{"formula": "AgCrP2Se6", "sg": "P-31c", "xc": "r2SCAN+rVV10", "volumetric mass density [g/cc]": 4.95, "E_hull (compound itself excluded from the hull) [meV per atom]": -40, "energy of cohesion [eV/atom]": 3.37}
{"formula": "MnNi₃K₃O₈", "sg": "C2/m, No. 12", "xc": "r2SCAN+U", "volumetric mass density [g/cc]": 4.33, "E_hull (compound itself excluded from the hull) [meV per atom]": 64}
{"formula": "Mn₃NaO₆", "sg": "C2/m, No. 12", "xc": "r2SCAN+U", "magnetization M [μ_B/atom]": 0.00}
{"formula": "Fe₂SeS₃", "sg": "Pc, No. 7", "xc": "DFT (r2SCAN)", "volumetric mass density [g/cc]": 5.72, "E_hull (compound itself excluded from the hull) [meV per atom]": 42, "energy of cohesion [eV/atom]": 3.87}
{"formula": "Ni₁₆Ti₇Si₆", "sg": "Fm3̄m, No. 225", "xc": "r2SCAN+rVV10", "ΔEf [eV/atom]": -0.67}
{"formula": "Eu₂SF₂", "sg": "P3̄m1, No. 164", "xc": "DFT (r2SCAN)", "ΔEf [eV/atom]": -3.42}
{"formula": "HgAgI₃", "sg": "Cc, No. 9", "xc": "r2SCAN+rVV10", "G-modulus [GPa]": 5, "Young's modulus (Y) [GPa]": 14}
{"formula": "Zr3Ni2PtAl3", "sg": "P-62m", "xc": "DFT (r2SCAN)", "volumetric mass density [g/cc]": 7.45, "energy of cohesion [eV/atom]": 5.56, "density of states at the Fermi energy [per eV per atom]": 0.769}
{"formula": "VMnO₄", "sg": "C2/c, No. 15", "xc": "DFT (PBE)", "volume per atom [Å³ per atom]": 12.7}
{"formula": "Ta4OsSi", "sg": "P4/mcc", "case": "no spin", "xc": "DFT (PBE)", "volumetric mass density [g/cc]": 15.26, "energy of cohesion [eV/atom]": 7.88, "density of states at the Fermi energy [per eV per atom]": 0.79}
{"formula": "LiAsSe2", "sg": "Pnma", "xc": "DFT (r2SCAN)", "volume per atom [Å³ per atom]": 23.7, "experiment": "LiAsSe2 (Cc): volume = 21.74 Å³/atom (100 K, diffraction)"}
{"formula": "InCuLa₂Se₅", "sg": "Cmc2₁, No. 36", "xc": "r2SCAN+rVV10", "volumetric mass density [g/cc]": 6.52, "E_hull (compound itself excluded from the hull) [meV per atom]": 42, "energy of cohesion [eV/atom]": 4.72}
{"formula": "VLiRb₂Cl₆", "sg": "R3̄m, No. 166", "xc": "r2SCAN+U", "remark": "the magnetic order is undecided", "magnetization M [μ_B/atom]": 0.20}
{"formula": "TaNaCs₂S₄", "sg": "Fddd, No. 70", "xc": "DFT (r2SCAN)", "volumetric mass density [g/cc]": 3.44, "E_hull (compound itself excluded from the hull) [meV per atom]": 26, "energy of cohesion [eV/atom]": 4.23}
{"formula": "Cr2NbWO8", "sg": "Cm", "xc": "DFT (r2SCAN)", "highest magnetic moment on any atom [μ_B]": 2.35}
{"formula": "EuSO4", "sg": "I-4", "xc": "r2SCAN+rVV10", "magnetization M [μ_B/atom]": 1.17}
{"formula": "ScMgB", "sg": "Cmcm", "xc": "DFT (r2SCAN)", "ΔEf [eV/atom]": -0.40}
{"formula": "Al₂HgTe₂Cl₄", "sg": "P2₁, No. 4", "xc": "hybrid DFT (HSE06)", "calculated minimum vertical gap between the valence and conduction bands [eV]": 3.46}
{"formula": "ErBrF₂", "sg": "P4₂/mnm, No. 136", "xc": "DFT (r2SCAN)", "remark": "4f levels left out", "calculated band gap [eV]": 5.24}
{"formula": "MnNi3", "sg": "I4/mmm", "xc": "DFT (r2SCAN)", "volume per atom [Å³ per atom]": 11.2, "experiment": "MnNi3 (Pm-3m): volume = 11.60 Å³/atom (diffraction)"}
{"formula": "Fe₅Cu₂S₈", "sg": "P4̄2m, No. 111", "xc": "DFT (r2SCAN)", "highest magnetic moment on any atom [μ_B]": 3.39}
{"formula": "MnO₂H", "sg": "P2₁, No. 4", "xc": "r2SCAN+U", "current spin polarization P (maximized over direction) [%]": 0.0, "maximal altermagnetic spin-splitting energy [eV]": 0.00, "average altermagnetic spin splitting [eV]": 0.000, "energy of the lowest non-altermagnetic order relative to the lowest altermagnetic order [meV per magnetic atom]": -32.4}
{"formula": "AlCsI₄", "sg": "P6₂22, No. 180", "xc": "DFT (PBE)", "calculated minimum vertical gap between the valence and conduction bands [eV]": 3.25}
{"formula": "LiO₂", "sg": "Pnma, No. 62", "xc": "DFT (r2SCAN)", "volume per atom [Å³ per atom]": 9.0, "experiment": "LiO2 (Fm-3m): volume = 8.59 Å³/atom (diffraction)"}